DFT results

Bi2Se2Te in R3m, rhombohedral, under biaxial strain of +3% in the (0001) plane, other dimensions fixed
functional: PBE0
theoretical minimum direct band gap: 1.326 eV
observed: unstrained Bi2Se2Te (alloy, R-3m): band gap = 0.25 eV (ARPES at 10-80 K)

Al5GaN5As in P1, triclinic, biaxially strained by +1.2% in the (001) plane
functional: PET-MAD-S 1.6 (machine-learned potential)
volume per atom: 12.4 A^3/atom

W3Mo2Ru3 in Pm, at 15 GPa
functional: DFT (LDA)
average DOS within approximately ±0.2 eV of the Fermi level: 0.965 states/eV per atom

Cd6SSeTe4 in Cm, monoclinic
functional: MACE-MPA-0 (machine-learned potential)
ΔE_f: -0.44 eV per atom

WMo2TaO8 in P2/m, monoclinic, under +1.12% shear between [100] and [001]
functional: DFT-PBEsol
theoretical bandgap: 0.00 eV

PbGe2SeTe2 in I4/mmm, tetragonal
functional: HISS
theoretical bandgap: 0.87 eV

S in Cmcm, orthorhombic
functional: r²SCAN+D3(BJ)
absorption edge at α = 10 μm⁻¹: 1.744 eV
R at 589 nm: 34.27 %
refractive index at a wavelength of 589 nm: 3.639
optical extinction coefficient at a wavelength of 589 nm: 0.790
refractive index at a wavelength of 193 nm: 1.883
optical extinction coefficient at a wavelength of 193 nm: 0.548
observed: S (orthorhombic, Fddd): refractive index = 2.04 (at 589 nm, single value)

WFeRu6 in P4/mmm, tetragonal, under +2.25% shear between [001] and [110]
functional: DFT-HSE06
remark: not the ground state
theoretical bandgap: 0.00 eV